Simulation summary

## perovskite CaFeO$_3$ in Pnma
r2SCAN results
remark: the magnetic order is undecided
largest atomic magnetic moment: 3.43 μB
μ$_{0M}$: 0.00 T
magnitude of the spin polarisation of the Fermi-level density of states: 0.00 %
energy advantage of parallel spin alignment over the best alternative arrangement: -2 meV per magnetic atom
measured: ordered moment 3.5 μB (for Fe, the larger of two Fe moments, in a spiral model, at 15 K, by neutron diffraction, on a powder)

## VCoAlB$_6$ in Pbam
r2SCAN results
largest atomic magnetic moment: 1.08 μB
μ$_{0M}$: 0.00 T
magnitude of the spin polarisation of the Fermi-level density of states: 0.00 %
energy advantage of parallel spin alignment over the best alternative arrangement: -14 meV per magnetic atom